Al2Au2KY (space group Cm) was studied in PET-OMat-S (machine-learned potential), where its atomic volume equals 23.0 A^3/atom.

Within DFT (PBEsol), C2MoSi (space group P3m1) (at 8 GPa) is found to have an atomic volume of 11.0 A^3/atom.

HfO8Ti2V (space group Cmm2) was studied in DFT (PBE), where its atomic volume equals 11.1 A^3/atom.

N2TaW (space group Cm) (-1.6% biaxial strain in the (001) plane) was studied in DFT (PBEsol), where its atomic volume equals 11.8 A^3/atom.

Within r2SCAN+D3(BJ), Mg (space group Im-3m) is found to have an atomic volume of 22.0 A^3/atom. Experimentally, Mg (P63/mmc) has a volume of 23.79 Å³/atom (diffraction).

Ge5Si (space group Imm2) (-0.75% biaxial strain in the (001) plane) was studied in DFT (r2SCAN), where its atomic volume equals 22.1 A^3/atom.

Within PET-OMat-S+D3(BJ) (machine-learned potential), S3Se7Sn5 (space group Cm) is found to have an atomic volume of 24.9 A^3/atom.

cubic boron arsenide (space group F-43m) was studied in DFT (PBE), where its atomic volume equals 14.0 A^3/atom. Experiment gives it a volume of 13.63 Å³/atom (diffraction).

Within CHGNet 0.3.0 (machine-learned potential), CdInSeTe (space group P4/mmm) (+1.5% uniaxial strain along [110]) is found to have an atomic volume of 28.0 A^3/atom.

Within DFT (PBE), CaMgNH (space group I41md) (-0.75% biaxial strain in the (100) plane) is found to have an atomic volume of 13.4 A^3/atom.

Within MACE-MPA-0+D3(BJ) (machine-learned potential), alpha-cristobalite silica is found to have an atomic volume of 14.0 A^3/atom. When SiO2 (P41212) is measured, the volume is 14.36 Å³/atom (301 K, diffraction).

GaInMgN4Sn (space group Pm) was studied in DFT (PBEsol), where its atomic volume equals 13.6 A^3/atom.

Within DFT (PBEsol), Ni2Pd (space group P63/mmc) is found to have an atomic volume of 12.1 A^3/atom.

HfNb2Si4Ti (space group Pm) (+0.75% biaxial strain in the (100) plane) was studied in DFT (PBEsol), where its atomic volume equals 15.5 A^3/atom.

gadolinium bismuthide (space group Fm-3m) (+0.8% biaxial strain in the (111) plane) was studied in r2SCAN+D4, where its atomic volume equals 32.5 A^3/atom.

Within AM05, GeNi2Pd2Si3 (space group Pm) is found to have an atomic volume of 13.5 A^3/atom.